Calculated properties

According to r2SCAN+D3(BJ)-ATM, the (100) face of zircon VLuO4 (film thickness 10.5 Å) has an ionization potential of 7.69 eV. At the HISS+SOC level, the (0001) surface of La2O3 (space group R-3c) (5.1 Å film) shows an ionization potential of 4.44 eV. According to HSE06, the (11-20) face of PbS (space group P6_3/mmc) (film thickness 8.1 Å) has an ionization potential of 4.83 eV. Experiment gives PbS (Fm-3m) an ionisation energy of 5 eV (photoemission threshold). At the r2SCAN level, the (110) surface of MgInBi (space group F-43m) (5.0 Å film) shows an ionization potential of 3.74 eV. At the PBEsol level, the (010) face of Zn2Hg2CdSe5 (space group Imm2) (film thickness 4.2 Å) shows an ionization potential of 5.34 eV. According to LDA, the (010) face of Pb2Mg2Se3Te (space group P1) (film thickness 4.2 Å) has an ionization potential of 5.38 eV. According to PBEsol+D3, the (100) face of Zn2HgMg2Se5 (space group I-4m2) (film thickness 8.3 Å) has an ionization potential of 5.51 eV. According to WC, the (001) surface of SiN2 (space group Pa-3) (8.9 Å film) has an ionization potential of 5.86 eV. At the PBEsol level, the (10-10) face of HgSnCs2Br6 (space group R-3) (film thickness 9.2 Å) (remark: doubtful: the cells may differ in a second way, such as a distortion that only some of them made, so their differences needn't come from the stated change) shows an ionization potential of 5.76 eV. According to HSE06, the (11-20) face of AlYCO (space group P6_3mc) (film thickness 5.1 Å) has an ionization potential of 3.76 eV. At the LDA level, the (010) surface of AgInSTe (space group Cc) (8.6 Å film) shows an ionization potential of 5.72 eV. At the r2SCAN level, the (11-20) surface of CsIF6 (space group R-3) (8.1 Å film) shows an ionization potential of 7.72 eV. According to HSE06, the (010) face of VCsCl6 (space group C2/m) (film thickness 10.3 Å) has an ionization potential of 7.97 eV. At the r2SCAN+rVV10 level, a 2D form of CoC4N2H4Cl2 (space group Cmmm) (2 layers thick) shows an ionization potential of 5.26 eV. According to HSE06, a (010) film of HCdOF (about 11 Å thick (on the ordered crystal's own axes), with Cl for the outermost F) has an ionization potential of 8.22 eV. At the LDA level, the (010) face of Al2Cs2P2S (space group C2/m) (film thickness 9.9 Å) shows an ionization potential of 3.84 eV. At the PBEsol+D3 level, the (010) surface of CuGa2AsSe2 (space group Cmc21) (3.4 Å film) shows an ionization potential of 5.18 eV. At the r2SCAN level, the (110) face of CeYbSe3 (space group Cmcm) (film thickness 7.6 Å) (remark: 4f levels left out) shows an ionization potential of 5.20 eV. At the HISS level, the (11-20) surface of Mg2Cd3S4Te (space group R3m) (6.3 Å film) shows an ionization potential of 6.44 eV. At the rev-vdW-DF2 level, the (100) face of ZrSe2 (space group Pca2_1) (film thickness 13.3 Å) shows an ionization potential of 4.41 eV. Experimentally, ZrSe2 (P-3m1) has an ionisation energy of 6.12 eV (single crystal, (001) face, photoemission). According to HISS, the (001) face of IrScO4 (space group P2_1/c) (film thickness 10.5 Å) has an ionization potential of 6.66 eV. According to r2SCAN, the (100) face of OsRb2Cl4Br2 (space group I4/mmm) (film thickness 10.7 Å) has an ionization potential of 5.58 eV. At the HSE06 level, the (001) surface of Sn5SSe4 (space group I4/mmm) (14.8 Å film) shows an ionization potential of 4.00 eV. At the HSE06 level, the (110) face of Li2NaSb (space group Fm-3m) (film thickness 7.2 Å) shows an ionization potential of 4.15 eV. According to HSE06, the (110) face of CrRb3H6 (space group Fm-3m) (film thickness 6.2 Å) has an ionization potential of 4.65 eV. According to HSE06, the (0001) face of YF3 (space group P-3c1) (film thickness 3.5 Å) has an ionization potential of 10.03 eV. At the TASK level, the (010) surface of Al2Ge2O7 (space group P21/c) (9.6 Å film) shows an ionization potential of 8.12 eV. At the PBEsol+D3(BJ) level, the (100) surface of BaH2TeO2F4 (space group Pmn21) (4.1 Å film) shows an ionization potential of 6.80 eV. According to TM, the (100) face of Zn4CdS5 (space group Imm2) (film thickness 7.7 Å) has an ionization potential of 6.07 eV. According to SOGGA, the (010) face of In5N2As2Sb (space group Cm) (film thickness 8.0 Å) has an ionization potential of 4.72 eV. At the PBEsol level, a 2D form of SnSSe shows an ionization potential of 6.14 eV. At the r2SCAN level, the (010) surface of Rb2AgCl7 (space group C2/m) (13.7 Å film) shows an ionization potential of 7.20 eV.